In2Se (Pn-3m) by CHGNet 0.3.0 (machine-learned potential) => volume 45.9 Å³ per atom
C4H8N10O8 (P-1), at 3 GPa by LDA => volume 8.0 Å³ per atom [experiment: C4H8N10O8 (P-1) at ambient pressure: volume 9.79 Å³/atom (296 K, diffraction)]
Hg2Be4SeTe5 (P3m1) by WC => volume 25.1 Å³ per atom
Mg2Hg2ZnSe5 (Imm2) by r2SCAN-L => volume 27.0 Å³ per atom
ZrHf2Al4 (I4/mmm) by SG4 => volume 18.7 Å³ per atom
W2MoSiC4 (P3m1), P3m1 order with 10% unlike pairs by PBEsol => volume 11.9 Å³ per atom
HfSi5CGe5 (P3m1) by r2SCAN => volume 20.4 Å³ per atom
MgHf3Ir2NiIn2 (Amm2) by SevenNet-0 (machine-learned potential) (remark: doubtful: it relaxed to a cell whose proportions differ from the given one's by over 8%) => volume 18.4 Å³ per atom
Cd4SnSTe4 (R-3m) by PBEsol => volume 26.2 Å³ per atom
AgAuGa2Se4 (I-4) by SevenNet-l3i5 (machine-learned potential) => volume 25.8 Å³ per atom
AuCuZn4 (C2/m) by PBEsol => volume 13.8 Å³ per atom
Ba2WInO6 (Fm-3m) by r2SCAN => volume 14.2 Å³ per atom
TaZnGa2 (P4/mmm) by BEEF-vdW => volume 15.9 Å³ per atom
LaHO2 (P21/m) by r2SCAN => volume 13.4 Å³ per atom
Ce2IrGe (P21/m) by PBEsol => volume 22.6 Å³ per atom
C8H8BrNO2 (P21), at 2 GPa by rVV10 => volume 9.2 Å³ per atom [experiment: C8H8BrNO2 (P21) at ambient pressure: volume 10.97 Å³/atom (296 K, diffraction)]
Ru2Ni3Al3Si2 (Amm2), +2% biaxial strain in the (001) plane by r2SCAN => volume 12.3 Å³ per atom
Cu2CoCl4 (I-42m) by MACE-MPA-0 (machine-learned potential) => volume 22.3 Å³ per atom
KScSeTe (R3m) by HSE06 => volume 29.2 Å³ per atom
Ba3LaZn4 (P4/mmm) by SevenNet-0 (machine-learned potential) => volume 32.4 Å³ per atom
CuCNS (P63mc), -3% uniaxial strain along [11-20] by HSE06 => volume 17.7 Å³ per atom [experiment: unstrained CuCNS (Pbca): volume 16.53 Å³/atom (diffraction)]
HfTiCr4 (Pmma), -4.5% uniaxial strain along [100] by r2SCAN => volume 13.7 Å³ per atom
Ti2Se3Te (P-6m2) by rev-vdW-DF2 => volume 23.0 Å³ per atom
Li2EuGeS4 (I-42m), +0.75% biaxial strain in the (100) plane by PET-OMat-S (machine-learned potential) => volume 21.0 Å³ per atom
LaHg2Cd (Fm-3m) by PET-MAD-S 1.6 (machine-learned potential) => volume 24.8 Å³ per atom
CsRbMgI4 (Cmmm) by HSE06 => volume 45.8 Å³ per atom
Ru7PtNi2 (P3m1) by r2SCAN => volume 13.2 Å³ per atom
RbMgBiCl6 (P312), at 4.5 GPa by HSE06 => volume 26.8 Å³ per atom
YSeF (P63/mmc) by HSE06 => volume 21.4 Å³ per atom [experiment: YSeF (Pnma): volume 21.28 Å³/atom (diffraction)]
NiCuAg (Imma), at 4.5 GPa by r2SCAN => volume 12.7 Å³ per atom
Fr3HBr2 (P-3m1) by HSEsol => volume 44.0 Å³ per atom
Ti2MnIr2PdSn2 (P-4m2) by PET-OMat-S (machine-learned potential) => volume 15.8 Å³ per atom